Calculated properties

Formula  Space group  Case  Method  Remark  Atomic volume [Å³ per atom]  measured
sodium palladium fluoride Na2PdF6  P-3m1, trigonal  -  vdW-DF2  -  13.1  -
PbSnSSe  P2/m  -0.8% biaxial strain in the (010) plane  DFT-r2SCAN  -  26.8  -
Sr2IrCuN2  Pmmm  -  optB88-vdW  -  18.3  -
intermetallic CuAl  Pm-3m, cubic  (001) plane strained biaxially by +0.8%  PET-OMat-S (machine-learned potential)  -  13.2  unstrained CuAl (C2/m): volume = 14.03 Å³/atom (diffraction)
O2V(R)  -  -  DFT (LDA)  doubtful  9.4  volume = 9.77 Å³/atom (diffraction)
ReSi  P213  -  LAK  -  13.7  volume = 13.61 Å³/atom (diffraction)
Li2LuS3SeY  Pm, monoclinic  -  AM05  -  20.1  -
intermetallic LuY3Ag2  P4/mmm, tetragonal  -  DFT-r2SCAN  -  26.4  -
intermetallic PtAgBi2  P-3m1, trigonal  -  mBEEF  -  24.0  -
intermetallic Co3Ni  Pm-3m, cubic  P = 3 GPa  MEAM (force field)  -  10.8  -
sodium lead mercury chloride Na2PbHgCl6  R3, rhombohedral  [1-100] axis strained uniaxially by -0.75%  DFT-PBEsol  -  26.6  -
BaHAt  P4/nmm  -  r2SCAN+rVV10  -  30.0  -
barium palladium oxide BaPdO3  C2/m, monoclinic  -  DFT-PBEsol  -  14.6  -
LiAsN2  I-42d  -  DFT-PBEsol  -  10.9  -
AlAs2B  R3m, rhombohedral  (0001) plane strained biaxially by -2%  DFT (LDA)  -  17.1  -
K2GeCl6  I4/m  -  DFT-PBEsol  -  25.6  -
SrCaNI  P-6m2  -  PBEsol+D3(BJ)  -  23.1  -
Ca2PdH4  I4/mmm  -  DFT-PBEsol  -  11.9  -
Be2Zn3Se4Te  R3m  -1% biaxial strain in the (11-20) plane  SevenNet-0+D3(BJ) (machine-learned potential)  -  21.1  -
GeRu4Si3  R3, rhombohedral  -  DFT-r2SCAN  -  13.3  -
rock-salt SSr  -  [111] axis strained uniaxially by +0.8%  DFT-PBEsol  -  26.7  unstrained SSr (Fm-3m): volume = 27.27 Å³/atom (diffraction)
intermetallic TaAu3  P63/mmc, hexagonal  -  LAK  -  18.5  -
sodium strontium lanthanum telluride NaSr2LaTe4  P2/m, monoclinic  -  DFT-HSE06  -  35.9  -
AsCaHZn  R-3m, rhombohedral  -  DFT-r2SCAN  -  17.8  -